When pseudobrookite-type Ti2MgO5 is calculated with B3LYP, the atomic volume is 11.5 A^3/atom. As measured, it has a volume of 11.37 Å³/atom (diffraction).
We ran AM05 on Ti4Ni2O (Fd-3m) and found that its effective isotropic shear modulus μ is 72.9 GPa, its isotropic Young's modulus is 194 GPa, its Poisson coefficient ν in the isotropic approximation is 0.329, its single-crystal elastic constant C11 is 278 GPa, its single-crystal elastic constant C12 is 145 GPa and its single-crystal elastic constant C13 is 145 GPa. As measured, Ti4Ni2O (phase not stated) has a Young's modulus of 261.9 GPa (reaction phase in brazed joint, nanoindentation).
We ran SCAN on CuSCN (No. 61) and found that its atomic volume is 16.0 A^3/atom. In the lab, it shows a volume of 16.53 Å³/atom (diffraction).
When Cs2HgSn3S8 (cesium mercury tin sulfide) (No. 19) (at the r2SCAN+rVV10 geometry) is calculated with HSE06 with spin-orbit coupling, the calculated bandgap energy is 2.59 eV. When Cs2HgSn3S8 (P212121) is measured, the band gap is 2.72 eV (orthorhombic).
We ran HSE06+D3 on SiP2O7 (No. 205) and found that its atomic volume is 11.1 A^3/atom. As measured, SiP2O7 (P21/c) has a volume of 11.01 Å³/atom (diffraction).
When CsSCN (No. 62) is calculated with BEEF-vdW, the effective isotropic shear modulus μ is 3.81 GPa, the isotropic Young's modulus is 10.2 GPa, the Poisson coefficient ν in the isotropic approximation is 0.338, the single-crystal elastic constant C11 is 17.1 GPa, the single-crystal elastic constant C12 is 5.7 GPa and the single-crystal elastic constant C13 is 11.3 GPa.
We ran r²SCAN+D3 on Rh2Si (rhodium silicide) (No. 62) and found that its atomic volume is 12.9 A^3/atom.
When skutterudite IrAs3 is calculated with r²SCAN+rVV10, the cohesive energy is 4.68 eV/atom.